Simulation summary

DFT (PBE) gives La2Cu2I (P-6m2) a mean atomic volume of 28 A^3/atom. r2SCAN meta-GGA predicts that InBP2 (R3m, no. 160) has a calculated E_gap of 0.2 eV. optB88-vdW predicts that ordered PbSe0.5Te0.5 (R-3m, no. 166) has a mean atomic volume of 32 A^3/atom. Experiment gives TiC (Fm-3m) a bulk modulus of 242 GPa (rock-salt). DFT (PBEsol) gives rock-salt TiC a B0 of 271 GPa. HSE06 hybrid DFT gives K3Fe2Cl7 (I4/mmm) a net magnetic moment μ of 0.7 Bohr magnetons per atom. As measured, InSb (F-43m) has a volume of 33.85 Å³/atom (diffraction). DFT (PBEsol) predicts that wurtzite InSb (P6_3mc, no. 186) has a mean atomic volume of 35 A^3/atom. DFT (PBE) predicts that MnCoTe2S2 (Pm, no. 6) (+1.2% equibiaxial strain in (001)) (remark: doubtful) has a net magnetic moment μ of 0.3 Bohr magnetons per atom. DFT (PBE) predicts that Hf2NbNiSi4 (Pm, no. 6) has a mean atomic volume of 16 A^3/atom. revPBE predicts that Pd2CoNiTi2Si2 (Pm, no. 6) has an electronic DOS in a window of about ±0.2 eV centered on the Fermi energy of 0.673 states/eV per atom. DFT (PBEsol) predicts that In2NP (P-4m2, no. 115) (remark: without LO-TO splitting) has a highest phonon wavenumber at q = 0 (without LO–TO splitting) of 431 cm-1. DFT (PBEsol) predicts that ScTaSbP (P-6m2, no. 187) (uniaxial strain ∥ [1-100]: -1.2%) has an a-axis lattice constant of 3.633 angstrom, a c-axis lattice parameter of 13.30 angstrom, a theoretical density of 8.204 g/cm³, a mean nearest-neighbour distance of 2.587 angstrom, a shortest Ta–neighbor distance in the first coordination shell of 2.467 angstrom and a longest Ta–neighbour distance in the first coordination sphere of 2.475 angstrom. r2SCAN+D3(BJ) predicts that SnMgO2 (Pm, no. 6) (external pressure of 16 GPa) has a calculated minimum direct energy gap of 0.924 eV. GLLB-SC gives YScIn2N4 (Cm, no. 8) (+3% shear, axes [001] and [010]) an electron band mass of 0.19 m0. MACE-MPA-0 (machine-learned potential) gives Ti2Cr2AlN3 (P63mc) a formation energy from the elements of -0.9 eV/atom. r2SCAN meta-GGA gives PtIrSi2 (Pmn2_1, no. 31) (-1% equibiaxial strain in (001)) an electronic DOS in a window of about ±0.2 eV centered on the Fermi energy of 0.120 states/eV per atom. DFT (PBEsol) gives NiAuIn2 (P2/m, no. 10) (-0.75% equibiaxial strain in (100)) an a-axis lattice constant of 5.624 angstrom, a lattice constant b of 4.445 angstrom, a c-axis lattice parameter of 9.232 angstrom, a theoretical density of 10.47 g/cm³, a mean nearest-neighbour distance of 2.648 angstrom and a shortest In–neighbor distance in the first coordination shell of 2.620 angstrom. DFT (PBE) gives Sn3Se2Te (Immm, no. 71) a formation energy from the elements of -0.4 eV/atom. DFT (PBEsol) gives Ga2AlP3 (I-4m2) (+1.5% biaxial strain in the (001) plane, other dimensions held) a strain energy per atom of 5.070 meV per atom and a mean in-plane stress σ∥ (positive = tensile) of 2.737 GPa. In experiments on unstrained HfO2 (monoclinic, P21/c), the highest zone-centre phonon is 774 cm⁻¹ (highest Raman-active mode, Raman spectroscopy). DFT (PBE) gives HfO2 (P4_2/nmc, no. 137) (+3% shear, axes [100] and [001]) (remark: without LO-TO splitting) a highest phonon wavenumber at q = 0 (without LO–TO splitting) of 661 cm-1. DFT (PBE) gives MgNiGa4 (I4/mcm, no. 140) a largest on-site spin moment of 0.000 μ_B. PET-MAD-S 1.6 (machine-learned potential) predicts that KSn3P3 (Pnma, no. 62) has a Hill-averaged shear modulus GH of 14.12 GPa, a modulus of elasticity (Hill average) of 34.42 GPa, a VRH Poisson's ratio of 0.218, a polycrystalline P-wave velocity of 3.148 km/s, an isotropic aggregate VS of 1.889 km/s and a Debye temperature from elastic constants of 201.9 K. DFT (PBE) gives AuGaSTe (Pm) a theoretical density of 6.254 g/cm³, a mean nearest-neighbour distance of 2.500 angstrom, an a-axis lattice constant of 6.729 angstrom, a lattice constant b of 3.845 angstrom, a c-axis lattice parameter of 8.836 angstrom and a β (conventional cell) of 98.00 deg. rev-vdW-DF2 predicts that HgSn2ZnO4 (Imm2) (at 3 GPa) (remark: doubtful: the gap is so narrow that the bands may be crossed or inverted) has a calculated E_gap of 0.0 eV. DFT (PBEsol) predicts that Ba2FeSnO6 (Fm-3m, no. 225) has a theoretical density of 6.900 g/cm³, a mean nearest-neighbour distance of 2.143 angstrom, an a-axis lattice constant of 8.066 angstrom and a shortest Sn nearest-neighbor distance of 2.084 angstrom.